DFT results

cubic AuAg7 in Fm-3m, Pt substitutional on Ag (next to 12 Ag), site fraction 1/28; PBEsol; D(E) averaged from about 0.4 eV below to about 0.4 eV above E_F: 0.261 states/eV per atom
tetragonal Pt2Ni(100) in I4/mmm, 6.8 Å thick film; HSE06; calculated bandgap: 0.00 eV
ThCr2Si2-type SmCo2Si2; PBEsol+SOC; D(E) averaged from about 0.2 eV below to about 0.2 eV above E_F: 1.944 states/eV per atom; highest spin moment of any atom: 5.255 Bohr magnetons; largest absolute orbital contribution to an atom's magnetic moment: 1.786 Bohr magnetons
monoclinic WMoVSe6 in Cm, 2D sheet, 2-layer; BEEF-vdW; work function φ: 5.42 eV
Ba3Hf2O7 in I4/mmm, Ca substituting for Ba (9-fold site), 1 in 6; MACE-MPA-0 (machine-learned potential); energy of substitution: 0.16 eV
α-Ti, Pd at a substitutional site, site fraction 1/36; HSE06; D(E) averaged from about 0.4 eV below to about 0.4 eV above E_F: 0.715 states/eV per atom
tetragonal CsMnF4 in P4/n; r²SCAN+rVV10; highest spin moment of any atom: 3.430 Bohr magnetons [expt.: ordered moment 4 μB (for Mn, 2.2 K, neutron powder diffraction)]
LaFeAl4 in Pmma, Pb substituting for Al (next to 6 Al, 2 Fe and 4 La), 1 in 16; r2SCAN; D(E) averaged from about 0.4 eV below to about 0.4 eV above E_F: 0.472 states/eV per atom